LiSrC3O3N3 (C2/c): calculated and measured properties

Volume. Measurements give 10.94 Å³/atom (293 K, diffraction). Calculations give 10.93 Å³/atom with DFT (r2SCAN).